Simulation summary

Within SCAN, SnCoCuMn2Ge (P-6m2, #187) (1/1 superlattice) is found to have a calculated electronic band gap of 0.00 eV.

Within AM05, ZnSiS3 (Cc) is found to have a calculated electronic band gap of 2.51 eV.

Within rSCAN, a 2D form of TaS2 (tantalum disulfide) (parallel-stacked bilayer, S on top of Ta) is found to have a calculated electronic band gap of 0.00 eV.

Within PBEsol, Sr4As2O (I4/mmm, #139) is found to have a calculated electronic band gap of 1.07 eV.

A sheet of InS (two layers, turned 180°, S over In) was studied in HSE06, where its calculated electronic band gap equals 2.25 eV.

cubic aluminum phosphide was studied in PBE+D3, where its calculated electronic band gap equals 1.56 eV. Experimentally, AlP (F-43m) has a band gap of 2.45 eV (300 K, indirect).

TiGeO4 (Pmma, #51) (2/2 superlattice) was studied in HSE06, where its calculated electronic band gap equals 3.79 eV.

A 2D form of PbGeSe2Te (bilayer, 180° twist, Se on top of Te) was studied in rVV10, where its calculated electronic band gap equals 0.00 eV.

Within rev-vdW-DF2, a sheet of GaSe (two layers, parallel, Se over Se) is found to have a calculated electronic band gap of 1.52 eV.

ordered CuCl0.5Br0.5 (Pmc21, #26) was studied in rSCAN, where its calculated electronic band gap equals 1.04 eV.

Within r²SCAN, IrCu (P4/mmm, #123) (1/1 superlattice) is found to have a calculated electronic band gap of 0.00 eV.

Within HSEsol, a 2D form of InSe (indium monoselenide) (180°-twisted bilayer with Se in the hollow position) is found to have a calculated electronic band gap of 1.61 eV.

Within LDA, a 2D form of IrO2 (iridium oxide) (2L, θ = 0°, O aligned over a deeper O atom) is found to have a calculated electronic band gap of 0.00 eV.

ordered In0.75Ga0.25Te0.5S0.5 (P3m1, #156) was studied in HSE06@PBE (remark: doubtful: a single step from semilocal orbitals may not be sound here), where its calculated electronic band gap equals 0.65 eV.

Bi2AuAgBa2 (P-6m2, #187) (1/1 superlattice) was studied in HSE06, where its calculated electronic band gap equals 0.00 eV.

full-Heusler SnCo2V was studied in PBEsol, where its calculated electronic band gap equals 0.00 eV.

ordered VS0.5Se0.5Te (P3m1, #156) was studied in HSE06, where its calculated electronic band gap equals 0.00 eV.

Within rSCAN, TaSnS2 (P63/mmc) is found to have a calculated electronic band gap of 0.00 eV. Experimentally, it has a band gap of 0 eV (a metal, no gap).

PtPdGeSi (P21, #4) (2/2 superlattice) was studied in PBEsol, where its calculated electronic band gap equals 0.00 eV.

Within HSE06@PBE, CsAlF4 (cesium tetrafluoroaluminate) (I-4m2, #119) is found to have a calculated electronic band gap of 9.05 eV.

A sheet of WSTe (two layers, parallel, S over W) was studied in r²SCAN (remark: doubtful: the gap is so narrow that the bands may be crossed or inverted), where its calculated electronic band gap equals 0.08 eV.

Within PBE0@PBE, LiSbS3 (R3c, #161) is found to have a calculated electronic band gap of 1.83 eV.

Within HSE03, a sheet of Sc2SeTe2 is found to have a calculated electronic band gap of 1.11 eV.

Within LDA, SnPbSeTe (P4/mmm, #123) is found to have a calculated electronic band gap of 0.00 eV.

WMoS4 (P-6m2) was studied in PBE0@PBE, where its calculated electronic band gap equals 1.95 eV. Experimentally, WMoS4 (alloy, P63/mmc) has a band gap of 1.4 eV (photoluminescence at ambient conditions).

Within HSE06, SnTiO4 (Cmmm, #65) (1/1 superlattice) is found to have a calculated electronic band gap of 3.19 eV.

PtMnTeSe (Pmma, #51) (1/1 superlattice) was studied in HSE06 (remark: not the ground state), where its calculated electronic band gap equals 0.00 eV.

Within HSE06@PBE, WS2 (tungsten disulfide) (P63/mmc, #194) is found to have a calculated electronic band gap of 1.35 eV. In the lab, it shows a band gap of 1.35 eV (2H).

A 2D form of CoBr2 (cobalt bromide) (bilayer, 0° twist, Br atop Br) was studied in LDA (VWN), where its calculated electronic band gap equals 0.00 eV.

Within PBE, Cd3ZnS2Te2 (Pm) is found to have a calculated electronic band gap of 0.00 eV.

Within PBEsol, ordered MoS0.5Se1.25Te0.25 (P3m1, #156) is found to have a calculated electronic band gap of 0.20 eV.

Within HSE06@PBE, ordered Sn0.25Si0.5Ge0.25O2 (P-4m2, #115) (2/2 superlattice) is found to have a calculated electronic band gap of 5.20 eV.